First-principles data

HSE gives Ca2Lu2O5 (calcium lutetium oxide) (Cmcm, No. 63) a calculated Eg of 5.11 eV. r2SCAN+U predicts that LiFeSi2O6 (Cc, No. 9) has a mass density of 1.38 g/cm^3 and an energy relative to the most stable decomposition products of 118 meV per atom. GGA-PBE predicts that LiBe2BS4 (Pc, No. 7) has a cell volume per atom of 14.8 A^3/atom. GGA-PBE gives RbSm2CuSe4 (rubidium samarium copper selenide) (Cmcm, No. 63) a cell volume per atom of 27.9 A^3/atom. Measurements on it find a volume of 27.01 Å³/atom (diffraction). r2SCAN+U gives K2CoO3 (potassium cobalt oxide) (Imm2, No. 44) a net magnetization of 0.00 Bohr magnetons per atom. r²SCAN predicts that CaMoC2 (P63/mmc) has a ΔEf of -0.09 eV/atom. r²SCAN predicts that KSmPdO3 (potassium samarium palladium oxide) (C2/m, No. 12) (remark: 4f levels left out) has a calculated Eg of 0.94 eV. r²SCAN predicts that Cd2P3I (C2/c, No. 15) has a ΔEf of -0.33 eV/atom. HSE gives Ca5P8 (C2/m) a calculated direct gap Eg^dir of 1.91 eV. PET-MAD, by classical dynamics at 300 K predicts that YB2C (Pbam, No. 55) (temperature: 3200) has a linear expansion coefficient α at 300 K from uMLIP molecular dynamics of 8.0 ppm/°C. r2SCAN+rVV10 gives Ba3Mn9Sb2As6 (I-4m2) a mass density of 5.68 g/cm^3, an energy relative to the most stable decomposition products of 29 meV per atom and a cohesive energy of the solid of 3.86 eV/atom. GGA-PBE predicts that spinel MgTi2S4 (Fd-3m, No. 227) has a ΔEf of -1.35 eV/atom. r2SCAN+rVV10 predicts that PtTh2Cl2 (platinum thorium chloride) (R-3m, No. 166) has a cell volume per atom of 28.6 A^3/atom. r2SCAN+U gives K2FeVF6 (potassium iron vanadium fluoride) (I4/mmm, No. 139) a cell volume per atom of 14.1 A^3/atom. r²SCAN gives Ba2Ga2Rh2F3 (barium gallium rhodium fluoride) (P4/nmm, No. 129) a net magnetization of 0.00 Bohr magnetons per atom. r²SCAN predicts that CrZnSbTe (R3m, No. 160) has a ΔEf of -0.23 eV/atom.